| formula | space group | case | theory | remark | result | experiment |
|---|---|---|---|---|---|---|
| NaLiTa2O6 (sodium lithium tantalum oxide) | R32, #155 | - | r²SCAN | - | hole mass (harmonic mean over directions) 2.415 m_e | - |
| BaSrHf2O6 (barium strontium hafnium oxide) | P4/mmm, #123 | - | mBJ | doubtful | hole mass (harmonic mean over directions) 1.515 m_e | - |
| SrCaTi2O6 (strontium calcium titanium oxide) | I-42m, #121 | under +3% shear between [100] and [001] | r2SCAN+D3(BJ) | doubtful | hole mass (harmonic mean over directions) 2.124 m_e | - |
| InGaP2 | Cm | at 0.5 GPa | GGA-PBEsol | - | hole mass (harmonic mean over directions) 0.173 m_e | - |
| PtTe2 (platinum telluride) | - | two-dimensional crystal | GGA-PBEsol | - | hole mass (harmonic mean over directions) 0.489 m_e | - |
| Cu2InAlTe4 (copper indium aluminum telluride) | I-4, #82 | - | r2SCAN+rVV10 | - | hole mass (harmonic mean over directions) 0.208 m_e | - |
| In2GaAlN4 (indium gallium aluminum nitride) | P3m1, #156 | under biaxial strain of -0.5% in the (0001) plane | MS2 | - | hole mass (harmonic mean over directions) 0.282 m_e | - |
| ScIn4Al3N8 (scandium indium aluminum nitride) | Pm, #6 | with the lattice vectors of ScGa4Al3N8 | LDA | - | hole mass (harmonic mean over directions) 0.737 m_e | - |
| Pb2SbNbO6 | Amm2, #38 | under biaxial strain of +2.4% in the (001) plane | GGA-PBE | - | hole mass (harmonic mean over directions) 0.475 m_e | - |
| ordered MoSe1.25S0.75 | Cm, #8 | [010] axis strained uniaxially by -0.5% | r2SCAN+D3(BJ) | - | hole mass (harmonic mean over directions) 0.862 m_e; energy relative to the unstrained cell 0.317 meV/atom; uniaxial stress, positive in tension -0.944 GPa | - |
| h-BN | P63/mmc | - | r²SCAN | doubtful | hole mass (harmonic mean over directions) 1.051 m_e | - |
| I-AuBr | I41/amd | - | r2SCAN+D3(BJ) | - | hole mass (harmonic mean over directions) 0.476 m_e | - |
| Ag2PbO2 (silver lead oxide) | C2/c, #15 | - | vdW-DF2 | doubtful | hole mass (harmonic mean over directions) 1.179 m_e | - |
| Na2TaNbO6 (sodium tantalum niobium oxide) | Fm-3m, #225 | - | GGA-PBE | doubtful | hole mass (harmonic mean over directions) 1.656 m_e | - |
| InAl2N3 (indium aluminum nitride) | Cc, #9 | under biaxial strain of -1.5% in the (010) plane | LAK | - | hole mass (harmonic mean over directions) 0.927 m_e | - |
| K5NaSe3 | P-62m | - | GGA-PBE | - | hole mass (harmonic mean over directions) 1.580 m_e | - |
| ZrSi4C5 | I-4, #82 | - | AM05 | - | hole mass (harmonic mean over directions) 1.299 m_e | - |
| K2BiNbO6 (potassium bismuth niobium oxide) | Fm-3m, #225 | - | GGA-PBE | doubtful | hole mass (harmonic mean over directions) 1.491 m_e | - |
| layered perovskite MgRb2F4 | - | - | GGA-PBE | doubtful | hole mass (harmonic mean over directions) 4.088 m_e | - |
| GaBN2 | R3m | - | r²SCAN | - | hole mass (harmonic mean over directions) 0.562 m_e | - |
| cubic PbHfO3 | Pm-3m | - | GGA-PBE | doubtful | hole mass (harmonic mean over directions) 1.677 m_e | - |
| Na2H2OSe | Pm | at 12 GPa | LDA | doubtful | hole mass (harmonic mean over directions) 0.675 m_e | - |
| HfSnSi2O8 | P2 | +2% biaxial strain in the (010) plane | r²SCAN | doubtful | hole mass (harmonic mean over directions) 2.975 m_e | - |
| K6ZnSe4 (potassium zinc selenide) | P6_3mc, #186 | under biaxial strain of -0.75% in the (0001) plane | GGA-PBE | - | hole mass (harmonic mean over directions) 1.114 m_e; energy relative to the unstrained cell 0.489 meV/atom; mean in-plane stress, positive in tension -0.286 GPa | - |
| B8N7As | Fmm2, #42 | - | GFN1-xTB (tight binding) | doubtful | hole mass (harmonic mean over directions) 0.669 m_e | - |
| ScLuSi2O7 | C2, #5 | +3.6% (100) biaxial strain, out-of-plane dimension fixed | optB88-vdW | doubtful | hole mass (harmonic mean over directions) 3.528 m_e | - |
| MgCaO2 | R-3m | +2% biaxial strain in the (11-20) plane | GGA-PBEsol | - | hole mass (harmonic mean over directions) 0.887 m_e; energy relative to the unstrained cell 7.292 meV/atom; mean in-plane stress, positive in tension 5.244 GPa | - |
| alpha-PbCsBr3 | - | [110] axis strained uniaxially by +1.5% | LAK | - | hole mass (harmonic mean over directions) 0.216 m_e; energy relative to the unstrained cell 0.373 meV/atom; uniaxial stress, positive in tension 0.205 GPa | unstrained PbCsBr3 (Pnma): hole mass = 0.24 m_e (single crystal, angle-resolved photoelectron spectroscopy) |
| Al2NP | P-6m2, #187 | - | rVV10 | - | hole mass (harmonic mean over directions) 1.388 m_e | - |
| SnSSe | Cc, #9 | [010] axis strained uniaxially by -0.8% | GGA-PBE | - | hole mass (harmonic mean over directions) 0.929 m_e | - |
| ScInO3 (scandium indium oxide) | R3c, #161 | under biaxial strain of +0.75% in the (10-10) plane | GGA-PBE | - | hole mass (harmonic mean over directions) 1.755 m_e | - |
| CrAsO4 | Cmcm, #63 | - | GGA-PBE | not the ground state | hole mass (harmonic mean over directions) 2.090 m_e; largest spin moment on one atom 2.988 μB | - |